DFT results

Task: estimate the r2SCAN+rVV10 result for AgSiAsTe (I2_12_12_1, #24).
Answer: magnetic moment per atom 0.00 μB per atom

Q: What does r2SCAN+rVV10 give for TlSbO3 (P-31c, #163)?
A: The polar LO-phonon emission time τ_em of hot holes is 3.7 fs, the hot-hole cooling rate due to polar phonons is 14.340 eV/ps, the hot-carrier effective mass (holes) is 0.894 m_0 and the Pekar factor 1/ε_∞ − 1/ε_0 for hot-carrier cooling is 0.1414.

Task: estimate the r2SCAN+U result for WCl3 (tungsten trichloride) (P6_3/mcm, #193).
Answer: ΔH_f -1.03 eV per atom

Task: estimate the DFT (PBE) result for Co2GdB2 (I4/mmm, #139).
Answer: maximum magnetic moment on an individual atom 6.94 μ_B, magnetic polarization J 0.00 T, modulus of the electron spin polarization P(E_F) 0.0 % and energy gain of the FM state over the most stable alternative spin configuration -1 meV per magnetic atom
In the lab, it shows a saturation moment per atom of 1.4 μB (single crystal).

Q: What does DFT (r2SCAN) give for Li4EuNbN4 (P2/m)?
A: The mean atomic volume is 10.5 Å^3/atom.

Task: estimate the r2SCAN+rVV10 result for PdLiTe (P4/nmm, #129).
Answer: crystal density 6.98 g/cm3, cohesive energy 3.53 eV per atom and density of states at the Fermi energy 0.509 per eV per atom

Task: estimate the DFT (r2SCAN) result for Cr3Fe2Na5S10 (C2/m, #12).
Answer: maximum magnetic moment on an individual atom 3.83 μ_B, magnetic polarization J 0.00 T and energy gain of the FM state over the most stable alternative spin configuration -55 meV per magnetic atom

Q: What does DFT (r2SCAN) give for PdNi2O4 (Fd-3m, #227)?
A: The calculated band gap E_g is 0.00 eV.

Task: estimate the DFT (r2SCAN) result for Al2GaBO6 (Pmn2_1, #31).
Answer: crystal density 4.39 g/cm3, energy relative to competing phases 74 meV atom⁻¹ and cohesive energy 6.09 eV per atom

Q: What does r2SCAN+rVV10 give for BiGaMgTe (Pmm2, #25)?
A: The crystal density is 5.51 g/cm3, the energy relative to competing phases is 36 meV atom⁻¹, the cohesive energy is 2.95 eV per atom and the density of states at the Fermi energy is 0.00 per eV per atom.

Q: What does DFT (r2SCAN) give for ZnMnP (P4/nmm, #129)?
A: The crystal density is 5.81 g/cm3, the energy relative to competing phases is 76 meV atom⁻¹, the cohesive energy is 3.01 eV per atom and the density of states at the Fermi energy is 0.29 per eV per atom.

Task: estimate the PBE0 result for SrHfO3 (strontium hafnium oxide) (R-3, #148).
Answer: ΔH_f -3.41 eV per atom
Experimentally, SrHfO3 (monoclinic) has a formation enthalpy of -1783.6 kJ/mol (298 K).

Task: estimate the DFT (r2SCAN) result for Ni7Mg (Fm-3m, #225).
Answer: magnetic moment per atom 0.52 μB per atom

Q: What does r2SCAN+U give for FeBaO3 (Pnnm, #58)?
A: The calculated minimum direct energy gap is 1.60 eV.

Task: estimate the DFT (r2SCAN) result for Al2CoThGe (I4mm, #107).
Answer: crystal density 7.64 g/cm3, energy relative to competing phases 29 meV atom⁻¹, cohesive energy 4.94 eV per atom and density of states at the Fermi energy 0.31 per eV per atom

Task: estimate the DFT (PBEsol) result for LaHf4Zn8 (P6/mmm).
Answer: ΔH_f -0.26 eV per atom

Q: What does r2SCAN+U give for hexagonal dirubidium hexafluoromanganate (remark: the magnetic order is undecided)?
A: The magnetic moment per atom is 0.33 μB per atom.

Task: estimate the r2SCAN+rVV10 result for Cu4NbS4Cl (I-4).
Answer: mean atomic volume 19.0 Å^3/atom

Q: What does r2SCAN+U give for MoFe2Li2O5 (Cm, #8)?
A: The ΔH_f is -1.84 eV per atom.

Task: estimate the DFT (PBE) result for TaS2Cl2 (C2/m).
Answer: calculated band gap E_g 1.48 eV

Task: estimate the r2SCAN with spin-orbit coupling, self-consistent result for CoNbP (Pnma, #62).
Answer: K (self-consistent r2SCAN+SOC) 0.50 MJ/m³ and MAE per magnetic atom (r2SCAN, self-consistent) 0.118 meV

Q: What does r2SCAN+rVV10 give for La2MgPtO6 (P21/c)?
A: The mean atomic volume is 12.3 Å^3/atom.

Task: estimate the vdW-DF3-opt2 result for HoPd4Au3 (Pmmm).
Answer: ΔH_f -0.54 eV per atom

Task: estimate the r2SCAN+rVV10 result for Lu3SeSF5 (P6_3mc, #186).
Answer: ΔH_f -3.66 eV per atom

Task: estimate the DD-r2SCANH with spin-orbit coupling result for Na2Sn3O7 (C2/m).
Answer: calculated band gap E_g 5.45 eV

Task: estimate the GW (G0W0 from HSE06) result for AgRb2AsS4 (P-1, #2).
Answer: calculated band gap E_g 3.56 eV

Task: estimate the QSGW result for CsScS4H4 (I-4, #82).
Answer: calculated band gap E_g 6.58 eV

Q: What does DFT (r2SCAN) give for Sr2GdAlO5 (Ima2)?
A: The maximum magnetic moment on an individual atom is 6.86 μ_B, the magnetic polarization J is 0.00 T and the energy gain of the FM state over the most stable alternative spin configuration is -1 meV per magnetic atom.

Task: estimate the r2SCAN+U result for BaNiF4 (barium nickel tetrafluoride) (C2/c, #15).
Answer: magnetic moment per atom 0.00 μB per atom

Q: What does hybrid DFT (HSE06) give for BeHgF4 (Cmcm, #63)?
A: The magnetic moment per atom is 0.00 μB per atom.

Q: What does DFT (r2SCAN) give for hexagonal dieuropium trioxide?
A: The incompressibility is 132 GPa.
Measurements on Eu2O3 (cubic C-type, Ia-3) find a bulk modulus of 145 GPa (powder, angle-dispersive XRD).

Q: What does hybrid DFT (HSE06) give for PtBiBr (P2_13, #198)?
A: The calculated band gap E_g is 0.00 eV.